DFT results

Formula; Space group; Case; Method; Calculated direct band gap [eV]; observed
(100) Zn2CdS3 surface; Cmc21; 17.8 Å film; HSE06@PBE; 3.108; -
GeSb2S2Te2; R3m; -; LDA; 0.337; -
Zn3SSe2; P63mc; -; PBE; 1.316; -
2H beta-GaSe; -; -; HSE06@PBE; 1.560; smallest direct gap = 1.97 eV (powder, diffuse reflectance)
Sb2SSeTe; R3m; sheet, 1 layer; HSE06@PBE; 1.402; -
InGaSTe; Pmn21; -; PBEsol; 0.979; -
(111) vacancy-ordered double perovskite Rb2TiCl6 surface; -; 5.9 Å film; PBEsol; 2.229; -
(111) Cs2SnCl6 surface; Fm-3m; 5.8 Å film; HSEsol; 4.287; bulk Cs2SnCl6 (vacancy-ordered double perovskite, Fm-3m): band gap = 3.9 eV
(010) LaSbO4 surface; Pbcn; 12.9 Å film; HSE06@PBE; 4.412; -
(100) Ga2AlSb3 surface; Imm2; 8.7 Å film; PBEsol; 0.721; -
Bi2S3; R-3m; -; r2SCAN+D3(BJ); 1.011; Bi2S3 (Pnma): smallest direct gap = 1.7 eV (electrodeposited film)
(110) rock-salt SrS surface; Fm-3m; 4.2 Å film; PBE; 2.664; bulk SrS (NaCl type, Fm-3m): smallest direct gap = 4.83 eV (single crystal, 2 K, direct gap at X point)
HfZrO4; Pmmn; (010) surface, 3.6 Å film; LAK; 4.266; -
Rb2S; -; (111)-oriented film, about 9 Å thick, with K for the outermost Rb; PBEsol+SOC; 2.039; -
zinc-blende AlP; F-43m; (110) surface, 15.6 Å film; HSE06; 2.398; bulk AlP (zincblende, F-43m): smallest direct gap = 3.62 eV (298 K)
Pb3S2Se; Immm; -; HSE06; 0.744; -